First-principles data

KVS2O8 (#12) by LDA+U => net moment 0.17 μB per atom
Ca3HfMn2O9 (#164), fixed Sr3HfMn2O9 cell by DFT-PBEsol => net moment 0.00 μB per atom
CrNi3Te4 (R3m), spins parallel by DFT-HSE06 => net moment 0.14 μB per atom
NiVO4 (#12), uniaxial ε_[010] = +3%, ε⊥ = 0 by r2SCAN+rVV10 => net moment 0.17 μB per atom
Fe5B2Si (#140), +1.6% [100] uniaxial strain by DFT-PBEsol => net moment 0.97 μB per atom [measured: unstrained Fe5B2Si (tetragonal Cr5B3-type, I4/mcm): saturation moment per atom 1.169 μB (powder, 10 K, M(H) magnetisation)]
Cu2RhCo4Ni (#123), fixed Ir2RhCo4Ni cell by DFT-r2SCAN => net moment 1.21 μB per atom
CrTe (I-4m2) by PBEsol+SOC (remark: not the ground state) => net moment 0.00 μB per atom [measured: CrTe (NiAs-type hexagonal, P63/mmc): saturation moment per atom 1.15 μB (2 K, vibrating sample magnetometry)]
Fe3Ir2PdNi6 (#25) by N12 => net moment 1.03 μB per atom
Re3Se2Te4 (#187) by DFT-HSE06 => net moment 0.31 μB per atom
Fe2Co7Pt3 (#8), (001) biaxial strain, ε = -2% by DFT-HSE06 (remark: doubtful: the cells may be in different spin or electronic states, so their differences needn't come from the stated change) => net moment 1.74 μB per atom
ScMn2Ga5 (#139), AFM stacking of FM (110) layers by DFT-r2SCAN => net moment 0.00 μB per atom
vanadium dioxide(R), parallel spins by DFT-PBEsol => net moment 0.33 μB per atom
Sr5Co2TaO10 (#1) by DFT-r2SCAN => net moment 0.28 μB per atom
Ni7Si (Fm-3m), -1.2% uniaxial strain along [111] by DFT-PBEsol => net moment 0.32 μB per atom
RuNi2Pt2Pd (P4/mmm), +1% biaxial strain in the (001) plane by DFT (LDA) => net moment 0.19 μB per atom
KLaRu2O6 (#123) by DFT-r2SCAN => net moment 0.40 μB per atom